| compound | space group | measured | functional | volume per atom [Å³ per atom] |
|---|---|---|---|---|
| AuCoNa4O5 | No. 63 | AuCoNa4O5 (P21/m): volume 12.99 Å³/atom (diffraction) | r²SCAN+U | 12.9 |
| indium oxyfluoride | No. 57 | InOF (Fddd): volume 12.48 Å³/atom (diffraction) | r²SCAN | 12.6 |
| SrLaAu2 | P4/mmm | - | r²SCAN | 27.5 |
| AlHfIr2 | No. 123 | - | r²SCAN | 15.3 |